First-principles data

We ran HSE06 on Cs₃Dy₂YTe₆ in C2/m (remark: 4f levels left out) and found that its calculated energy gap is 1.90 eV.

We ran GW (G₀W₀@r2SCAN) on RbIO3 in R3m and found that its calculated energy gap is 5.12 eV. Experiment gives it an optical gap of 4.0 eV (at an unstated temperature).